According to LAK, the (100) surface of HfZrSe4 [I-4m2] (7.9 Å film) (remark: doubtful: it includes the strain energy of another functional's geometry) has a surface energy of 0.27 J m-2.
According to PBE+D3(BJ), Al4TeSSe2 [P3m1] has a CBM effective mass of 0.45 mₑ.
According to PET-OMat-S (machine-learned potential), Be2SSe3Te2Zn4 [Cm, #8] has a transverse elastic wave velocity in the polycrystal of 2.425 km/s and an elastic Debye temperature θ_D of 283.6 K.
At the r2SCAN level, a neutral Mo monovacancy in MoN2Ru [P63/mmc, #194] (32-atom host supercell) shows a mean radial shift ⟨Δr⟩ of the defect's first neighbours (negative if inward) of 0.070 angstrom and a maximum host-atom displacement of 0.498 angstrom.
At the PBEsol level, the (100) AsKNa2O4 surface [I-42m, #121] (14.3 Å thick) shows a valence band maximum below the vacuum level of 6.24 eV.
According to PET-OMat-S (machine-learned potential), CrMnSe2 [P-3m1] (remark: not the ground state) has a c44 of 30.66 GPa, a ν_VRH of 0.206, a longitudinal sound speed in the polycrystalline material of 3.555 km/s, a transverse elastic wave velocity in the polycrystal of 2.163 km/s and an elastic Debye temperature θ_D of 267.3 K.
According to PBEsol, the (110) surface of NbRh [P4/mmm] (8.0 Å film) has an average DOS within approximately ±0.2 eV of the Fermi level of 1.159 states/eV per atom.
According to PBEsol, the (100) AlCo2Ni surface [I4/mmm, #139] (3.5 Å thick) has a surface energy of 2.44 J m-2.
At the rev-vdW-DF2 level, In2TeSe [P63mc] shows a B_0 of 23 GPa.
At the r2SCAN level, a neutral Si-on-Ge antisite (site 2 of 2) in Ge3O8Si [C2/m, #12] (36-atom host supercell) shows a mean radial shift ⟨Δr⟩ of the defect's first neighbours (negative if inward) of -0.073 angstrom and a maximum host-atom displacement of 0.086 angstrom.
At the PBEsol level, the (11-20) C2TiZr surface [R-3m, #166] (4.8 Å thick) shows an average DOS within approximately ±0.2 eV of the Fermi level of 0.515 states/eV per atom.
According to PBE+D3(BJ), an isolated sheet of SSeW [R3m, #160] (thickness of 5 layers) has a nearest-neighbor distance averaged over all atoms of 2.453 angstrom, a geometric thickness (center to center of the outermost atoms) of 28.05 angstrom and an avg. interlayer spacing of 6.198 angstrom.
According to PBE, a neutral N vacancy (next to 2 In, 3 Sc and 1 Y) in YSc2InN4 [C2/m] (32-atom cell) has a mean radial shift ⟨Δr⟩ of the defect's first neighbours (negative if inward) of 0.062 angstrom and a maximum host-atom displacement of 0.164 angstrom.
According to PET-OMat-S (machine-learned potential), GaIn3N4 [Pm, #6] has an average volume per atom of 14.9 Å³ per atom.
According to rigid-ion Morse (force field), monoclinic ZrO2 [P21/c] has an average volume per atom of 11.8 Å³ per atom. Experimentally, ZrO2 (P21/c) has a volume of 11.74 Å³/atom (diffraction).
At the r²SCAN+D3(BJ)-ATM level, an isolated sheet of HfSe4Ta [P2/m, #10] (thickness of 2 layers) shows an E_vac − E_F of 4.90 eV.
According to LDA, an isolated sheet of GeO3Ti has a valence band maximum below the vacuum level of 5.77 eV.
At the PBE level, a (111)-oriented surface of cesium zirconium iodide (Cs2ZrI6) [Fm-3m, #225] (6.7 Å thick) shows a valence band maximum below the vacuum level of 5.56 eV.
According to PBE+D2, an I atom occupying a Se lattice site (site 1 of 3) in MoNbSSe3 [P3m1, #156] (substituted fraction x = 1/12) (remark: doubtful: it includes the strain energy of another functional's geometry) has a ΔE_sub of 0.55 eV.
At the PBE+D3(BJ) level, NbWS3Se [C2/m] shows a unit cell dimension a of 24.94 angstrom, a lattice parameter b of 3.259 angstrom, a c-axis lattice parameter of 5.648 angstrom, a density of 6.699 g/cm^3, a nearest-neighbor distance averaged over all atoms of 2.441 angstrom and a lattice angle β of the conventional cell of 102.7 °.
According to PBEsol, a neutral Ga-on-Al antisite (site 2 of 2) in AlAs2Ga [P1, #1] (36-atom host supercell) has a computed largest energy gap near the Fermi level of 0.743 eV and a computed highest occupied to lowest unoccupied eigenvalue gap of 0.743 eV.
According to PBEsol, the (11-20) Al2GaN3 surface [P3m1, #156] (4.7 Å thick) has a valence band maximum below the vacuum level of 5.36 eV.
According to SevenNet-l3i5 (machine-learned potential), a neutral Al vacancy in α-Al2O3 [R-3c] (40-atom cell, O-rich) has a formation enthalpy of 3.85 eV.
According to LDA, a neutral Bi-on-Te antisite in a sheet of Bi2SeTe2 (in-plane strain ε_xx = ε_yy = -1%, 35 atoms per cell, elemental reference states) (remark: doubtful: it includes the strain energy of another functional's geometry) has a formation enthalpy of 1.33 eV.
According to HSE06@PBE, an isolated sheet of MoSe3TeW [Pmn21, #31] (1 ML) has a computed E_g (direct) of 1.849 eV.
At the LAK level, a neutral interstitial H atom in Li3Pb [Fm-3m, #225] (Pb-rich limit, 32-atom supercell) (remark: doubtful: it includes the strain energy of another functional's geometry) shows a formation enthalpy of 0.50 eV.
At the PBE level, Co3Fe2NiO8 [R-3m, #166] shows a magnetization M of 0.76 μ_B/atom.
According to HSE06@PBE, Cd substituting for Pb in Pb2SeTe [R-3m] (1 in 14) has a computed largest energy gap near the Fermi level of 1.050 eV and a computed highest occupied to lowest unoccupied eigenvalue gap of 1.050 eV. Experiment gives undoped PbSe0.5Te0.5 (alloy, Fm-3m) a band gap of 0.3 eV (300 K, optical gap).
At the optB86b-vdW level, the (110) zinc-blende gallium(III) nitride surface [F-43m, #216] (6.4 Å thick) shows a valence band maximum below the vacuum level of 6.00 eV. Experiment gives GaN (P63mc) an ionisation energy of 7.5 eV (p-type; sum of electron affinity and band gap).
At the AM05 level, the (110) surface of CoAuCuIn [F-43m] (6.4 Å film) (remark: doubtful) shows an E_vac − E_F of 4.45 eV.
At the r2SCAN level, As5Ca2P [Cm, #8] shows a mean As–neighbor distance (2 nearest neighbors) of 2.421 angstrom and a mean P–neighbor distance (2 nearest neighbors) of 2.322 angstrom.
According to HSEsol, ClFeO3Sr2 [P4/nmm, #129] (remark: not the ground state) has a magnetization M of 0.71 μ_B/atom.